Computed values

HSE06 run on MgCdZnO3 (P-3m1), -3% uniaxial strain along [0001] finished: calculated smallest direct gap = 2.825 eV
TASK run on PN2F5 (Immm) finished: calculated smallest direct gap = 8.917 eV
PBEsol run on AlPSe4 (I-4), same cell size and shape as AlPS4 finished: calculated smallest direct gap = 1.184 eV
SCAN run on SrKI3 (Cmcm), at 8 gigapascals finished: calculated smallest direct gap = 3.822 eV
HSE06 run on wurtzite GaP, -1.5% biaxial strain parallel to (11-20) finished: calculated smallest direct gap = 2.060 eV; vs experimental value: GaP (P63mc): band gap = 2.19 eV (nanostructure, film, 10 K, photoluminescence excitation)
HSEsol run on AlB2P3 (P3m1), -1.5% uniaxial strain along [0001] finished: calculated smallest direct gap = 2.343 eV
TPSSh run on scheelite-type VLuO4, -2.4% biaxial strain parallel to (110) finished: calculated smallest direct gap = 3.435 eV; vs experimental value: unstrained VLuO4 (I41/amd): band gap = 3.76 eV (optical absorption)
HSE06 run on AlKS2 (R-3m) finished: calculated smallest direct gap = 4.149 eV, hole effective mass mh* harmonically averaged over directions = 0.699 m₀, VRH shear modulus G = 35.83 GPa, E_Hill = 89.82 GPa, C11 = 115.0 GPa, C12 = 44.37 GPa